First-principles data

vacancy-ordered double perovskite Cs2SnCl6 (space group Fm-3m), +0.8% uniaxial strain along [001]
functional: HSE06@PBE
calculated band gap: 3.97 eV
measured: unstrained Cs2SnCl6 (Fm-3m): optical gap = 4.66 eV (diffuse reflectance)

Al2 In1 N4 Sc1 (space group Cm), lattice parameters set to InGaAl2N4 values
functional: vdW-DF2
calculated band gap: 2.09 eV

AlAs$_6$In$_6$P (space group Cm, monoclinic), biaxially strained by +1% in the (010) plane
functional: vdW-DF-cx
calculated band gap: 0.00 eV

O$_2$Si (space group Pccn, orthorhombic)
functional: HSE06@PBE
calculated band gap: 7.56 eV
measured: O2Si (phase not stated): band gap = 9.0 eV (300 K)